First-principles data

formula, space group, system, functional, remark, result, experiment
NbNi₂, "Immm, no. 71", +2.4% equibiaxial strain in (001), PBEsol, without LO-TO splitting, top optical phonon 239 cm-1, -
TiNb₃Pd₈, "Immm, no. 71", -, WC, doubtful: it includes the strain energy of another functional's geometry, energy of formation -0.5 eV/atom, -
MgBeSi₂As₄, "I4̄, no. 82", -, r2SCAN, -, lowest optical phonon at the zone centre (negative if imaginary) 99.50 cm⁻¹; mean lattice thermal conductivity at 300 K 29.87 W/(m K); lattice thermal conductivity across the c axis at 300 K 29.82 W/(m K); lattice thermal conductivity along the c axis at 300 K 29.96 W/(m K); mean lattice thermal conductivity at 300 K with a single isotope of each element 30.16 W/(m K), -
As₂OS₂, "Cmc2₁, no. 36", -, HSE06+D3(BJ), -, calculated band gap 1.6 eV, -
Ta₅W, "P2/m, no. 10", -, BEEF-vdW, -, density of states within about 0.4 eV of the Fermi level 1.176 states/eV per atom, -
Ni₂Ga₂Sn, "P3̄m1, no. 164", -1.5% equibiaxial strain in (0001), r²SCAN+SOC, -, volume 15 Å³/atom, -
TeS₂ (tellurium disulfide), "C2, no. 5", P = 4 GPa, PBEsol on HSE06 bands + SOC, -, electron mobility at 300 K (mean over directions) 275.1 cm²/(V s); hole mobility at 300 K (mean over directions) 190.3 cm²/(V s), -
Sr3Mg2As4, C2/m, -, GAM, -, highest zone-centre vibration of the computed cell 255.7 cm⁻¹, -
RbKAuAs, "Ama2, no. 40", -, PET-MAD-S 1.6 (machine-learned potential), -, energy of formation -0.6 eV/atom, -
KLiTe, "P4/nmm, no. 129", -, PET-OMAD-S (machine-learned potential), -, volume 29 Å³/atom, volume = 30.12 Å³/atom (diffraction)
ordered In₀.₆₂₅Al₀.₃₇₅As, "Cm, no. 8", -, HSE06, -, lowest optical phonon at the zone centre (negative if imaginary) 41.50 cm⁻¹, -
Zn₃PI₃, "Pm, no. 6", [100] axis strained uniaxially by -2.4%, LDA, -, "energy relative to the unstrained cell 3.566 meV/atom; uniaxial stress, positive in tension -1.723 GPa", -
Mg3Sb2, P-3m1, +1% uniaxial strain along [0001], r2SCAN, -, "energy relative to the unstrained cell 0.638 meV/atom; uniaxial stress, positive in tension 0.787 GPa", -
Na₂MgSnSe₄, "I4̄, no. 82", P = 1.5 GPa, r2SCAN, -, static permittivity 9, -
Ag₂SnSb, "Fm3̄m, no. 225", -, HSE06, without LO-TO splitting, top optical phonon 78 cm-1, -
Sr₂CaInN, "P4/mmm, no. 123", -, MS-PBEl, -, volume 29 Å³/atom, -
Hg₇S₃SeTe₃, "R3m, no. 160", -, r2SCAN, -, energy of formation -0.2 eV/atom, -
Ti4C2PS, P-6m2, -, SevenNet-l3i5 (machine-learned potential), -, energy of formation -1.2 eV/atom, -
WHfSe₃Te, "P3m1, no. 156", -, LDA, -, density of states within about 0.4 eV of the Fermi level 0.363 states/eV per atom, -
Mg₂NbPd₃, "P4/mmm, no. 123", -, BEEF-vdW, -, volume 16 Å³/atom, -
AgAuTlBiCl₆, "R3, no. 146", -, PBEsol, -, calculated band gap 2.0 eV, -
theta-TaN, P-6m2, -, r2SCAN, -, density of states within about 0.2 eV of the Fermi level 0.028 states/eV per atom, -
K₅PS, "P4/mmm, no. 123", -, BEEF-vdW, -, lowest optical phonon at the zone centre (negative if imaginary) 51.05 cm⁻¹, -
BeAg₂SiSe₄, "I4̄, no. 82", -, PBEsol, -, elastic constant C33 75.84 GPa; elastic constant C44 21.23 GPa; Poisson's ratio (Hill average) 0.362; longitudinal speed of sound in a polycrystal 4.131 km/s; transverse speed of sound in a polycrystal 1.924 km/s; elastic Debye temperature 231.1 K, -
MgCo₂P₂, "I4/mmm, no. 139", -, HSE06, -, bulk modulus 181 GPa, -
BaCdH2O2At2, Cm, -, LDA, -, energy of formation -1.5 eV/atom, -
Ga₂InSb₂, "P3̄m1, no. 164", -, PET-OMat-S (machine-learned potential), -, energy of formation 0.0 eV/atom, -
stannite Cu2MnSnSe4, I-42m, +2% biaxial strain in the (001) plane, HSE06, -, volume 24 Å³/atom, -
CaSnO₃ (calcium tin oxide), "R3̄, no. 148", [112̄0] axis strained uniaxially by -3%, CAM-B3LYP, without LO-TO splitting, top optical phonon 653 cm-1, -
CdSc3N, Pm-3m, -, PET-OMat-S (machine-learned potential), -, lowest optical phonon at the zone centre (negative if imaginary) 133.8 cm⁻¹, -
GaAl₃P₂Sb₂, "Cm, no. 8", -, HSE06, -, mean electron mass 0.23 m_e, -
Ta₂WGe₂Si₄, "C222, no. 21", -, r2SCAN, -, calculated band gap 0.0 eV, -